r²SCAN+SOC run on TiN in P-6m2 finished: magnetic moment = 0.36 μB per atom
HSE06 run on CsKRhF6 in P3m1 finished: largest local spin magnetic moment μ_spin = 0.806 μ_B
PBEsol run on CoFe7 in Fm-3m (remark: doubtful) finished: magnetic moment = 0.38 μB per atom
r²SCAN+D3(BJ)-ATM run on monoclinic C₁₈H₈N₄Se₂ in C2/m finished: formation enthalpy = 0.12 eV atom⁻¹
r2SCAN run on CuAlSe2 in Pmn21 finished: atomic volume = 21.9 Å^3/atom [expt.: CuAlSe2 (I-42d): volume = 21.54 Å³/atom (diffraction)]
PET-MAD-S 1.6 (machine-learned potential) run on tetragonal AuAlSnSe₄ (gold aluminum tin selenide) in I4̄ finished: wavenumber of the lowest-lying optical phonon at the Brillouin zone centre (negative if imaginary) = 14.60 1/cm
r2SCAN run on hexagonal vanadium(II) selenide in P6₃/mmc, under biaxial strain of +2% in the (0001) plane (remark: not the ground state) finished: (0001) out-of-plane strain = -1.422 %
HSE06 run on orthorhombic potassium niobium oxide finished: unit-cell parameter a = 3.945 angstrom, b lattice parameter = 5.714 angstrom, c = 5.747 angstrom, D_calc = 4.614 g/cm^3, mean nearest-neighbour (NN) spacing = 2.056 angstrom, minimum first-shell distance around Nb = 1.853 angstrom [expt.: a = 4.007 Å (perovskite, on the paper's own axes), density = 4.62 g/cm³ (distorted perovskite)]
WC run on B1 tantalum monocarbide, (001) plane strained biaxially by +1.6%, remaining dimensions unchanged finished: density of states N(E) averaged over approximately EF ± 0.2 eV = 0.323 states/eV per atom, average Fermi velocity = 9.360 10⁵ m/s
LDA run on Pd6FeAl2 in Fmmm finished: density of states N(E) averaged over approximately EF ± 0.2 eV = 0.749 states/eV per atom, spin polarization near EF = -55.78 %, largest local spin magnetic moment μ_spin = 3.048 μ_B
GLLB-SC run on Ag4Cd2SiGeS8 in Pm, +2% biaxial strain in the (001) plane, other dimensions held finished: theoretical band-gap energy = 1.98 eV
MACE-MPA-0 (machine-learned potential) run on cubic Ba2 Br1 Li1 O6 in Fm3̄m finished: bulk modulus B = 84 GPa